Computed values

Fe2PtPd (P4/mmm), (1 1 0) facet, 3.8 Å film | DFT (PBE) | surface energy: 1.89 J/m2
HgTi3 (Pm-3m), Ga at the Hg position (Ga_Hg), 1 in 8 | DFT (LDA) | density of states within about 0.4 eV of the Fermi level: 1.267 states/eV per atom
Li2RuSb2 (Cmcm), (010) surface, 7.0 Å film | DFT (LDA) | density of states within about 0.2 eV of the Fermi level: 0.398 states/eV per atom
MgZnW2O8 (P2), neutral W monovacancy (V_W) (site 2 of 2), 24-atom cell | PBE0 | theoretical widest gap near the Fermi level: 1.684 eV | theoretical gap between filled and empty levels: 0.000 eV | net spin moment of the cell: 6 μB | largest spin moment on one atom: 1.246 μB
LaCeBr6 (P-6), S at the Br position (S_Br) (next to 8 Br, 1 Ce and 2 La), 16.7% S | DFT (PBE) | lattice constant c: 4.464 Å | mean distance from the doped site to its 11 nearest neighbours: 3.368 Å | change in volume per atom: -5.547 %
ordered Hf0.5Ti0.5S2 (P2/m), 2D form, 1 layer | DFT (PBEsol) | ionization energy: 6.24 eV
InGa2SbAs2 (P3m1), (11-20) facet, 8.6 Å film | PBE+D3 | ionization energy: 4.84 eV
TaWS4 (Cm) | PBE+D3(BJ) | lattice constant a: 11.99 Å | lattice constant b: 3.233 Å | lattice constant c: 5.612 Å | density: 7.624 g/cm³ | mean distance to the nearest neighbour: 2.422 Å | β of the conventional cell: 99.07 °
CuPt-ordered Ga2AsSb (R3m) | RPBE (remark: doubtful) | density of states within about 0.2 eV of the Fermi level: 0.025 states/eV per atom
CdIn2Se4 (P-42m), neutral In-on-Cd antisite, 28-atom cell, from the pure elements | DFT (LDA) (remark: doubtful: it includes the strain energy of another functional's geometry) | formation energy: 0.62 eV
α-cristobalite-like carbon dioxide, (0 0 1) facet, 12.7 Å film | DFT (LDA) | electron affinity: 3.94 eV
2H-tungsten ditelluride, 2D form, 3 layers | DFT (LDA) | ionization energy: 4.84 eV
B2 RuAl (Pm-3m), Si substituting for Al, 1 in 16 | DFT (PBEsol) | lattice constant a: 2.970 Å | mean distance from the doped site to its 8 nearest neighbours: 2.519 Å | change in volume per atom: -0.561 %
chalcopyrite ZnGeP2 (I-42d), neutral Zn vacancy, 32-atom cell, from the pure elements | DFT (PBEsol) (remark: doubtful) | formation energy: 2.89 eV
ZnSnN2 (R3m), (11-20) surface, 10.2 Å film | DFT (PBE) | electron affinity: 4.91 eV
HfGeO4 (I-4m2), (100) surface, 3.9 Å film | HSE06@PBE | electron affinity: 4.37 eV
Ge4Te3SSe4, sheet | DFT (PBEsol) (remark: doubtful) | work function: 5.29 eV
InGaSSe (P3m1), Sb substituting for S (next to 3 Ga), 25% Sb | DFT (LDA) (remark: doubtful) | net spin moment of the cell: 0.190 μB | largest spin moment on one atom: 0.065 μB
TiGeSi (F222), (1 1 0) facet, 6.3 Å film | DFT (PBEsol) | mean distance to the nearest neighbour: 2.456 Å | distance between the film's outermost nuclei: 5.938 Å | shortest distance between two atoms: 2.406 Å
thallium fluoride-I (P4/nmm), 2D form, 1 layer | rev-vdW-DF2 | mean distance to the nearest neighbour: 2.462 Å | height between the outermost atoms: 3.164 Å | lattice constant a: 3.737 Å
Zn2AsBr (R3m), sheet, 1 layer | optB88-vdW (remark: doubtful) | electron affinity: 3.95 eV
hexagonal sodium bismuthide (P63/mmc), (0001) facet, 14.4 Å film | DFT (LDA) | work function: 2.99 eV
hcp nickel (P63/mmc), (0001) facet, 4.1 Å film | DFT (PBE) | spin polarisation near the Fermi level: -80.94 % | largest spin moment on one atom: 0.674 μB
TiVO4 (I-4m2), (1 0 0) facet, 3.8 Å film | DFT (PBE) | net magnetic moment: 0.16 μB/atom
Cd2MgZnTe4 (I-4) | revPBE+D3(BJ) | mean electron effective mass: 0.11 m_e
InBPAs (P3m1) | DFT (PBEsol) | lattice constant a: 3.711 Å | lattice constant c: 6.394 Å
wurtzite aluminum phosphide, S at the P position (S_P), 1 in 18 | DFT (PBEsol) | theoretical widest gap near the Fermi level: 1.841 eV | theoretical gap between filled and empty levels: 0.000 eV; vs observed: undoped AlP (F-43m): band gap = 2.45 eV (300 K, indirect absorption edge)
RbNaHI (P4mm), (1 1 0) facet, 12.3 Å film | PBE+D3(BJ) (remark: doubtful: it includes the strain energy of another functional's geometry) | surface energy: 0.16 J/m2
ordered Hf0.5Ti0.5O2 (I-4m2), vanadium at the Ti position, 1 in 5 | DFT (PBE) | net spin moment of the cell: 1 μB | largest spin moment on one atom: 0.899 μB
As2Se3 (arsenic triselenide) (C2/m), 2D form, 4 layers | PBE+D3(BJ) | ionization energy: 5.10 eV
IrPt2Cu3 (P3m1) | DFT (PBE) | lattice constant a: 2.709 Å | lattice constant c: 13.15 Å
Fe2CoNiB2 (Fmm2) | PET-OMat-S (machine-learned potential) | formation energy: -0.26 eV/atom